Crystal & Symmetry & Case & Theory & Remark & Computed bandgap energy [eV] & measured \\
\hline
CaAu4Bi4 & I4/m & - & HSE06 & - & 0.00 & - \\
TiWAl$_{6}$ & No. 12 & under uniaxial strain of +1% in the [100] direction, other dimensions fixed & PBEsol & - & 0.00 & - \\
PbSiP2 & I-42d & - & HSE06 & - & 0.28 & - \\
C$_{8}$H$_{5}$ClN$_{4}$ & No. 2 & under biaxial strain of -0.5% in the (001) plane & HSE06+D3(BJ) & - & 3.79 & - \\
WSn$_{2}$PtTe$_{8}$ & No. 156 & - & HSE06 & - & 0.00 & - \\
V$_{3}$RhPt$_{4}$ & No. 38 & - & r²SCAN & - & 0.00 & - \\
NbSi2O6 & P-31m & - & TPSS & - & 0.00 & - \\
CrPtPd6 & P4/mmm & - & LDA & - & 0.00 & - \\
MoPd$_{8}$ & No. 139 & under biaxial strain of +1.5% in the (001) plane & r2SCAN-L & - & 0.00 & - \\
BI3 & P63/m & - & N12-SX & - & 3.69 & - \\
TiPt$_{3}$S$_{3}$Te$_{4}$Se & No. 8 & - & HSE06+D3(BJ) & - & 0.00 & - \\
Sr2FeZnO6 & Fm-3m & at 3 GPa & PBEsol & - & 0.00 & - \\
Na$_{3}$Ag$_{3}$As$_{2}$ & No. 166 & - & B1WC & - & 1.03 & - \\
CaAl$_{2}$Te$_{4}$ & No. 97 & under biaxial strain of +3% in the (110) plane & HSE06 & - & 2.04 & - \\
GeZrO$_{3}$ & No. 221 & - & HSE06 & - & 2.53 & - \\
potassium uranate & No. 139 & under biaxial strain of +1% in the (100) plane & HSE06 & - & 3.92 & - \\
Hf$_{2}$Co$_{3}$Ge & No. 194 & - & HISS & - & 0.00 & - \\
ZnN & No. 216 & same cell size and shape as CoN & HSE06 & - & 0.00 & - \\
zirconium trisulfide & No. 63 & - & GFN1-xTB (tight binding) & doubtful: it relaxed to a cell whose proportions differ from the given one's by over 8% & 0.91 & ZrS3 (P21/m): band gap 2.0 eV (roughly, at an unstated temperature) \\
krypton & No. 225 & - & DD-r2SCANH & - & 12.07 & Kr (solid): band gap 11.6 eV (between occupied and unoccupied single-particle bands) \\
Hf$_{5}$ZrMnZn$_{5}$ & No. 44 & - & PBEsol & - & 0.00 & - \\
magnesium germanium nitride & No. 166 & -0.5% uniaxial strain parallel to [1-100] & WC & - & 2.50 & MgGeN2 (Pna21): band gap 4.28 eV (film, optical transmittance) \\
Pb$_{2}$MgSe$_{3}$ & No. 71 & +3% (001) biaxial strain, out-of-plane dimension fixed & HSE06 & - & 1.31 & - \\
Pb2SnZr3O9 & Cmmm & - & HSE06 & - & 3.15 & - \\